First-principles data

crystal & space group & system & theory & remark & result & observed \\
\hline
Mg2STe & P3m1 & - & r²SCAN & - & mean atomic volume 27.9 Å³ per atom & - \\
monoclinic Ge2In2O7 & P21/c & - & HSE & - & density ρ 5.718 g/cm^3; average nearest-neighbour interatomic distance 1.806 Å; cell length a 4.955 Å; b 10.49 Å; unit-cell edge length c 5.476 Å; cell angle beta (conventional cell) 96.56 deg & - \\
GdGeO & C2/m & - & r²SCAN & - & bulk modulus B 103 GPa & - \\
orthorhombic Ba2Cu3S5 & Cmmm & - & MACE-MPA-0 (machine-learned potential) & - & mean atomic volume 24.4 Å³ per atom & - \\
WNb3Si3Ge & Pm & - & DFT-LDA & - & mean atomic volume 15.6 Å³ per atom & - \\
orthorhombic Co2MnSn3 & Cmmm & (100) biaxial strain, ε = +2% & GGA-PBEsol & - & lowest zone-centre optic mode frequency (negative when imaginary) 86.65 1/cm & - \\
cubic Cr7Ge & Pm-3 & - & GGA-PBEsol & - & formation energy per atom -0.01 eV per atom & - \\
rhombohedral Al2AsSb & R3m & - & r²SCAN & - & calculated band-gap energy 0.89 eV & - \\
YCu3P & P4mm & - & GGA-PBEsol & - & C33 182.1 GPa; C44 73.26 GPa; directionally averaged bare plasma frequency 4.495 eV; in-plane Drude plasma frequency 4.305 eV; Drude plasma frequency for light polarized along c 4.853 eV; orientationally averaged ρλ figure of merit 14.86 10⁻¹⁶ Ω m² & - \\
NbPtAl2 & P4/mmm & +1.5% uniaxial strain along [001] & SevenNet-l3i5 (machine-learned potential) & - & mean atomic volume 15.7 Å³ per atom & - \\
orthorhombic RuSi2Zr2 & Immm & - & HSE & - & density of states N(E) averaged over approximately EF ± 0.2 eV 0.425 states/eV per atom & - \\
cubic F6HfMg & Fm-3m & - & GGA-PBEsol & - & formation energy per atom -3.76 eV per atom & - \\
hexagonal Al3LaNi2 & P6/mmm & - & HSE12s & - & mean atomic volume 16.8 Å³ per atom & Al3LaNi2 (Cmcm): volume 17.06 Å³/atom (diffraction) \\
MnPdNi4 & F-43m & - & HSE & - & density of states N(E) averaged over approximately EF ± 0.2 eV 0.437 states/eV per atom; largest single-site spin moment (m_max) 4.365 Bohr magnetons & - \\
orthorhombic AlO4Pt & Cmmm & - & GGA-PBEsol & - & intrinsic resistivity at 300 K 11.0 μΩ cm & - \\
rhombohedral Hg4Se2Te5Zn3 & R3m & (11-20) biaxial strain, ε = +1.6% & r²SCAN & without LO-TO splitting & ω_max(Γ) 206 1/cm & - \\